Simulation summary

When C₁₄H₉I [Pnma] (at a pressure of 6 GPa) is calculated with HSE06+D3(BJ) (remark: doubtful: the cell isn't fully relaxed), the calculated minimum direct energy gap is 3.043 eV and the hole eff. mass (directional harmonic avg.) is 1.500 mₑ.

When Be1 Cu2 Ge1 S4 [I4̄] is calculated with ωB97X, the calculated minimum direct energy gap is 7.246 eV.

We ran HSE06 on Cd5 Hg2 Se7 [R3m] and found that its calculated minimum direct energy gap is 0.802 eV.

When S1 Se9 Zr5 [P3m1] is calculated with rev-vdW-DF2, the calculated minimum direct energy gap is 0.838 eV.

When PbNb₂O₆ (lead metaniobate) [Pmma] (cell parameters taken from BaNb₂O₆) is calculated with vdW-DF2, the calculated minimum direct energy gap is 2.421 eV.

We ran HSE06 on Fe2 K6 O5 [Cm] (+1.6% strain along the [001] axis, no transverse cell relaxation) and found that its calculated minimum direct energy gap is 2.805 eV, its highest spin magnetic moment among all atomic sites is 3.575 μB, its elastic strain energy is 0.600 meV atom⁻¹ and its axial stress under uniaxial loading (tensile positive) is 0.691 GPa.

When Mo1 Se6 Te2 W3 [Pmm2] (+4.5% shear, axes [010] and [001]) is calculated with r2SCAN+D3(BJ), the calculated minimum direct energy gap is 0.909 eV.

When C3 In3 Sc1 [P6₃/mmc] is calculated with HISS, the calculated minimum direct energy gap is 1.640 eV.

We ran B3PW91 on Cd1 Mg7 Si4 [P4̄3m] and found that its calculated minimum direct energy gap is 0.404 eV.

We ran r2SCAN on Ca3 Ge4 Mg1 O12 [Pm] and found that its calculated minimum direct energy gap is 3.176 eV.

We ran HSE06 on cubic strontium titanate [Pm3̄m] and found that its calculated minimum direct energy gap is 3.723 eV. As measured, it has a smallest direct gap of 3.85 eV (spectroscopic ellipsometry at room temperature).

We ran mTASK on Ba1 Cu1 Sc1 Se3 [Cmcm] (+3% [100] uniaxial strain) and found that its calculated minimum direct energy gap is 1.895 eV.

When C1 N4 Si2 [Aea2] is calculated with HSE06, the calculated minimum direct energy gap is 5.864 eV and the hole eff. mass (directional harmonic avg.) is 1.872 mₑ.

We ran DSH on CH₃N₃O₂Se [P1̄] and found that its calculated minimum direct energy gap is 7.274 eV.

When C1 N1 [Pnnm] is calculated with r2SCAN, the calculated minimum direct energy gap is 4.970 eV.

We ran rev-vdW-DF2 on CSe₂ (carbon diselenide) [Pa3̄] and found that its calculated minimum direct energy gap is 2.354 eV.

We ran HSE06+D3(BJ) on BaLa2Nb2O9 [I4/mmm] and found that its calculated minimum direct energy gap is 2.887 eV and its median optical excitation energy is 9.111 eV.

When CH₃Cl [Cmc2₁] (at a pressure of 6 GPa) is calculated with HSE06+D3, the calculated minimum direct energy gap is 7.607 eV.

We ran PBEsol on Ag2 Al1 Ga1 Se4 [I4̄] (biaxially strained by +0.8% in the (001) plane) and found that its calculated minimum direct energy gap is 0.639 eV.

We ran PBE0 on bromoform (CHBr₃) [P6₃] (at a pressure of 4 GPa) and found that its calculated minimum direct energy gap is 5.570 eV.

When As1 Ba4 Br1 Te2 [I4/mmm] is calculated with PBEsol, the calculated minimum direct energy gap is 0.700 eV.

We ran LDA on C₄H₅N₂O₃P [P2₁/c] (at a pressure of 3 GPa) and found that its calculated minimum direct energy gap is 2.172 eV.

We ran HSE06 on PtTl2F6 [P-3m1] and found that its calculated minimum direct energy gap is 3.960 eV and its median optical excitation energy is 8.570 eV.

When K1 Na1 O6 Ta2 [Amm2] (at a pressure of 5 GPa) is calculated with PBEsol, the calculated minimum direct energy gap is 2.378 eV.

We ran r2SCAN on CaCdNb4O12 [C2/m] and found that its calculated minimum direct energy gap is 3.773 eV.

We ran BLYP on Ca6 P5 Sb1 [P31m] (remark: doubtful: the gap is so narrow that the bands may be crossed or inverted) and found that its calculated minimum direct energy gap is 1.020 eV.

When Pb1 S2 Sn1 [Amm2] (biaxially strained by +1% in the (001) plane) is calculated with TASK (remark: doubtful: the k-points may have missed a band edge, or a crossing of bands), the calculated minimum direct energy gap is 1.980 eV.

We ran OFR2 on BaSrSc4O8 [F-43m] and found that its calculated minimum direct energy gap is 3.928 eV.

We ran HSE06 on Ba1 Ge3 Te4 [Pm] and found that its calculated minimum direct energy gap is 0.957 eV and its median optical excitation energy is 3.203 eV.

When C₁₄H₄S₁₂ [P1̄] (+3% strain along the [010] axis, no transverse cell relaxation) is calculated with r2SCAN-L (remark: doubtful: the cells may differ in a second way, such as a distortion that only some of them made, so their differences needn't come from the stated change), the calculated minimum direct energy gap is 1.283 eV.

When As4 Ga6 In1 P3 [R3m] (under biaxial strain of +3% in the (0001) plane, other dimensions fixed) is calculated with HSE06, the calculated minimum direct energy gap is 1.103 eV.

We ran PBEsol+D3(BJ) on SnO2 [P-3m1] and found that its calculated minimum direct energy gap is 2.009 eV. In experiments on SnO2 (P42/mnm), the band gap is 3.5 eV (approximate).